EAM (force field) run on Zr2TiPt (space group No. 123), at the lattice parameters of Zr2TiNi (remark: without LO-TO splitting) finished: highest optical phonon frequency at Γ = 281 cm⁻¹
PET-OMat-S (machine-learned potential) run on Y4Ti4Ga3Ge (space group No. 107), at the lattice parameters of Y4Ti4Si3Ge (remark: without LO-TO splitting) finished: highest optical phonon frequency at Γ = 256 cm⁻¹
PBEsol run on fergusonite LaNbO4 (space group C2/c), +2.4% biaxial strain in the (001) plane (remark: without LO-TO splitting) finished: highest optical phonon frequency at Γ = 788 cm⁻¹; vs observed: unstrained LaNbO4 (monoclinic fergusonite, C2/c): highest zone-centre phonon 803.4 cm⁻¹ (powder, 300 K, Raman spectroscopy)
PBEsol run on LaFe2SiP (space group No. 107) (remark: without LO-TO splitting) finished: highest optical phonon frequency at Γ = 425 cm⁻¹
PET-MAD-S 1.6 (machine-learned potential) run on SnGe5 (space group No. 44), +4.5% (010) biaxial strain, out-of-plane dimension fixed (remark: without LO-TO splitting) finished: highest optical phonon frequency at Γ = 255 cm⁻¹
r²SCAN run on AgCuF6 (space group No. 148), under biaxial strain of +2.4% in the (11-20) plane (remark: without LO-TO splitting) finished: highest optical phonon frequency at Γ = 510 cm⁻¹
HSE06 run on BaMgAu2 (space group No. 166) (remark: without LO-TO splitting) finished: highest optical phonon frequency at Γ = 241 cm⁻¹
PBEsol run on BaCu2TiS3Se (space group No. 1) (remark: without LO-TO splitting) finished: highest optical phonon frequency at Γ = 435 cm⁻¹
MACE-MPA-0 (machine-learned potential) run on Ti2PdAg (space group No. 123) (remark: without LO-TO splitting) finished: highest optical phonon frequency at Γ = 226 cm⁻¹
PBEsol run on CaMg2NAs (space group P4/mmm) (remark: without LO-TO splitting) finished: highest optical phonon frequency at Γ = 511 cm⁻¹
PBEsol run on Zn6HgSe3Te4 (space group No. 160), at the lattice parameters of Cd6HgSe3Te4 (remark: without LO-TO splitting) finished: highest optical phonon frequency at Γ = 185 cm⁻¹
HSE06+D3(BJ) run on phosphorus (P) (space group No. 10), +1% [010] uniaxial strain (remark: without LO-TO splitting) finished: highest optical phonon frequency at Γ = 491 cm⁻¹; vs observed: unstrained P (orthorhombic A17 black phosphorus, Cmce): highest zone-centre phonon 467 cm⁻¹ (Raman)